Simulation summary

cubic RbGaO₂ (Fd-3m, cubic), (001) biaxial strain, ε = -1% / PBEsol / energy relative to the unstrained cell: 0.504 meV/atom
hexagonal CoAg (P6₃/mmc, hexagonal), non-spin-polarized / PBE / lattice constant a: 2.702 Å / lattice constant c: 8.941 Å / density: 9.795 g/cm³ / mean distance to the nearest neighbour: 2.702 Å
tetragonal TiMoCr₂C₂ (P4mm, tetragonal) / PBEsol / density: 7.073 g/cm³ / mean distance to the nearest neighbour: 1.972 Å / lattice constant a: 3.021 Å / lattice constant c: 6.994 Å / mean distance from the Mo site to its 5 nearest neighbours: 2.128 Å
monoclinic Fe₃CoMn₃ (Cm, monoclinic), (100) biaxial strain, ε = +1% / PBEsol (remark: doubtful) / longest distance from Mn to its first shell of neighbours: 2.459 Å / strain normal to the (100) plane: -0.958 %
L12 Ni₃Al / PBEsol / energy of formation: -0.45 eV/atom; vs measured: formation enthalpy = -160 kJ/mol (give or take 0.017, at room temperature, by solution calorimetry)
triclinic ordered Hf₀.₇₅Zr₀.₂₅O₂ (P1, triclinic) / r²SCAN / volume: 11.1 Å³/atom
rhombohedral MnZrO₃ (R-3, rhombohedral), ε_[1-100] = -0.8%, uniaxial / PET-OMat-S (machine-learned potential) / volume: 12.6 Å³/atom
Zn4TeSe3 (P-43m) / PBE / volume: 25.0 Å³/atom
tetragonal ordered Ga₀.₂Al₀.₈As (I-4, tetragonal) / GFN1-xTB (tight binding) / bulk modulus: 64 GPa
tetragonal MnCoNi₆ (P4/mmm, tetragonal) / AM05 / theoretical band gap: 0.00 eV
Ce2BaSnO6 (R3) / MACE-MPA-0+D3(BJ) (machine-learned potential) (remark: without LO-TO splitting) / top optical phonon: 662 cm-1
tetragonal KNi₂PBr (I4mm, tetragonal), under 2 GPa / PET-OMat-S (machine-learned potential) / volume: 19.3 Å³/atom
orthorhombic Ca₂Sn, +0.75% [010]/[100] shear strain / PBE / energy relative to the unstrained cell: 0.151 meV/atom / shear stress: 0.200 GPa
rhombohedral ordered Cd₀.₂Zn₀.₈Se (R3m, rhombohedral) / Stillinger-Weber (force field) / volume: 23.7 Å³/atom
monoclinic Re₃SSe₄Te (Cm, monoclinic) / PBE+D3(BJ) / density of states within about 0.2 eV of the Fermi level: 0.419 states/eV per atom
trigonal InGa₃Al₂P₆ (P3m1, trigonal) / PBE / volume: 21.7 Å³/atom